HfO6Sr2Ti in No. 87, (001) plane strained biaxially by +1.2% / PET-OMat-S (machine-learned potential) / V/N: 13.3 Å³/atom
GeH2Mg2O5 in No. 44, strained +3% in shear between [010] and [001] / DFT (PBEsol) (remark: doubtful) / harmonic average of the effective mass of holes over crystal directions: 5.927 m_0
B2 CoAl in Pm-3m / r2SCAN meta-GGA / electronic DOS in a window of about ±0.2 eV centered on the Fermi energy: 0.360 states/eV per atom / Fermi velocity averaged over the Fermi surface: 3.274 10⁵ m/s
C2Ge2Si3Sn in No. 8, under uniaxial strain of -2% in the [001] direction / DFT (PBEsol) / V/N: 16.4 Å³/atom
Ca3NbO4 in Pm-3m / DFT (PBEsol) / shear modulus (VRH average): 89.63 GPa / Young's modulus E in the Hill approximation: 223.9 GPa / C11: 302.6 GPa / C12: 71.72 GPa / C44: 75.62 GPa / maximum zone-centre vibrational frequency of the computational cell: 470.7 cm⁻¹
B2CoFe2Mn in No. 8, (001) plane strained biaxially by +1.6% / DFT (PBE) / magnetization M: 0.94 μB/atom
IMgScSe2 in No. 119 / DFT (PBEsol) (remark: without LO-TO splitting) / highest-frequency Γ mode without LO–TO splitting: 295 cm⁻¹
ScSbSe3 in R3m / DFT-LDA (remark: without LO-TO splitting) / highest-frequency Γ mode without LO–TO splitting: 273 cm⁻¹
Ge2HfO8Zr in No. 47, (001) plane strained biaxially by +1% / DFT (PBE) / computed Eg: 0.80 eV
MoS2Se2W, 2D sheet / GFN1-xTB (tight binding) / computed Eg: 1.70 eV
PbSiSn2 in No. 115, in the unit cell of Sn2GeSi / DFT-LDA (remark: without LO-TO splitting) / highest-frequency Γ mode without LO–TO splitting: 374 cm⁻¹
InN3Sc2 in No. 12, C2/m-type order, 44% pairs of dissimilar atoms / LAK (remark: doubtful: it includes the strain energy of another functional's geometry) / energy difference ΔE with respect to the C2/m arrangement having 50% dissimilar-atom pairs: -5.176 meV atom⁻¹
ordered Sc0.5In0.5N in No. 166, under uniaxial strain of +1.5% in the [0001] direction / DFT (PBE) / harmonic average of the effective mass of holes over crystal directions: 0.428 m_0 / elastic strain energy: 2.640 meV atom⁻¹ / σ (uniaxial, tension positive): 4.789 GPa
anti-Ruddlesden-Popper Ca4Sb2O in I4/mmm, -1% biaxial strain in the (001) plane / PET-OMat-S (machine-learned potential) / V/N: 25.6 Å³/atom; vs experiment: unstrained Ca4Sb2O (I4/mmm): volume 25.53 Å³/atom (diffraction)
rocksalt aluminum monophosphide / optB88-vdW / V/N: 16.5 Å³/atom
Cu2O in Pn-3m, +4.5% uniaxial strain along [110], other dimensions held / SCAN / computed smallest valence-to-conduction band gap at the same k-point: 0.669 eV; vs experiment: unstrained Cu2O (Pn-3m): band gap 2.1 eV (direct)
GeSc2Se2Te2 in No. 44, under 3 GPa / DFT (PBEsol) (remark: doubtful: the gap is so narrow that the bands may be crossed or inverted) / computed smallest valence-to-conduction band gap at the same k-point: 0.375 eV
ordered Ga0.8Al0.2Bi in No. 82 / LAK / computed Eg: 0.00 eV
anti-Ruddlesden-Popper OSb2Sr4 in No. 139 / MACE-MPA-0+D3(BJ) (machine-learned potential) (remark: without LO-TO splitting) / highest-frequency Γ mode without LO–TO splitting: 282 cm⁻¹
SnSi7C8 in Cm / GFN1-xTB (tight binding) / electron effective mass m*: 0.60 m_0
t-tellurium / r²SCAN+D3(BJ) / V/N: 34.2 Å³/atom; vs experiment: volume 33.99 Å³/atom (diffraction)
HfSiTe in P4/nmm / DFT-LDA / V/N: 20.3 Å³/atom; vs experiment: volume 21.84 Å³/atom (diffraction)
LiZnC12 in P6/mmm, -1.6% biaxial strain in the (11-20) plane / DFT (PBEsol) / electronic DOS in a window of about ±0.4 eV centered on the Fermi energy: 0.133 states/eV per atom
BeS2Zn in No. 156 / DFT (PBE) (remark: without LO-TO splitting) / highest-frequency Γ mode without LO–TO splitting: 550 cm⁻¹